Simulation summary

At the PBEsol level, Ag2CdGeS4 in Pmn21 shows a theoretical bandgap energy of 0.54 eV. Experimentally, Ag2CdGeS4 (orthorhombic) has a band gap of 2.32 eV.
According to HSE06, tetragonal Cd1 Ga2 Ti1 in P4/mmm, No. 123 has a theoretical bandgap energy of 0.00 eV.
At the r2SCAN level, trigonal As1 O6 Sr1 V1 in P312, No. 149 shows a theoretical bandgap energy of 1.96 eV.
At the optB86b-vdW level, C2H8N4O3 in P21/c (at 0.5 GPa) shows a theoretical bandgap energy of 5.26 eV.
According to HSE06, TaCuGa2 in P4/mmm has a theoretical bandgap energy of 0.00 eV.
At the r²SCANh level, B3 BeTe shows a theoretical bandgap energy of 2.83 eV. In experiments on it, the band gap is 2.8 eV (zinc blende, 300 K, indirect, optical reflection).
At the PBEsol+DMFT level, monoclinic Ag1 I4 Mn1 in C2, No. 5 (remark: not the ground state) shows a theoretical bandgap energy of 0.00 eV.
At the PBEsol+DMFT level, rhombohedral Hf2 S6 V1 in R-3, No. 148 (-3% biaxial strain in the (0001) plane) shows a theoretical bandgap energy of 0.00 eV.
According to HSE06, orthorhombic Al2 Co3 Cu2 Pt1 in Pmmm, No. 47 (on the lattice of Ir2Co3PtAl2) has a theoretical bandgap energy of 0.00 eV.
At the PBEsol level, body-centered cubic Ti shows a theoretical bandgap energy of 0.00 eV. Experimentally, it has a band gap of 0 eV (β (bcc), metallic, no gap).
At the PBEsol level, orthorhombic ordered Sr0.5Ca0.5MgZnGe2 in C222, No. 21 shows a theoretical bandgap energy of 0.00 eV.
According to evGW0@r²SCAN, trigonal Al4 Ga2 P1 Sb5 in P3m1, No. 156 has a theoretical bandgap energy of 0.80 eV.
According to RS-DDH, trigonal C6 Co1 Cu3 N6 in P-31m, No. 162 (on the lattice of CoAg3C6N6) has a theoretical bandgap energy of 4.85 eV.
At the LDA level, monoclinic I2 O1 Se1 in P21/c, No. 14 (at 1 GPa) shows a theoretical bandgap energy of 1.06 eV.
At the LDA level, fcc Ar in Fm-3m, No. 225 shows a theoretical bandgap energy of 8.39 eV. Experimentally, Ar (Fm-3m) has a band gap of 14.16 eV (limit of the j=3/2 exciton series).
At the HSE06 level, monoclinic O8 Ta2 W1 in Cm, No. 8 shows a theoretical bandgap energy of 0.00 eV.
According to B3LYP, orthorhombic Mg1 Mn1 O3 in Cmcm, No. 63 (remark: not the ground state) has a theoretical bandgap energy of 3.08 eV.
At the r2SCAN level, monoclinic ordered In0.5Ga0.5P0.75As0.25 in Pm, No. 6 shows a theoretical bandgap energy of 0.65 eV.
At the LDA level, trigonal Ca1 Mg1 O8 S1 Te1 in P3m1, No. 156 shows a theoretical bandgap energy of 2.60 eV.
At the WC level, trigonal In1 O3 Sn1 in P-31m, No. 162 (-1.6% biaxial strain in the (0001) plane) shows a theoretical bandgap energy of 0.98 eV.
According to HSE06, trigonal Ag8 Li1 in P-3m1, No. 164 (on the lattice of Ag8Cu) has a theoretical bandgap energy of 0.00 eV.
At the GW (G0W0@r²SCAN) level, orthorhombic As1 B8 P6 Sb1 in Amm2, No. 38 shows a theoretical bandgap energy of 1.80 eV.
According to OFR2, AgPtAu6 in I4/mmm (+2.25% biaxial strain in the (110) plane) has a theoretical bandgap energy of 0.00 eV.
At the vdW-DF-cx level, RhPd3 in C2/m shows a theoretical bandgap energy of 0.00 eV.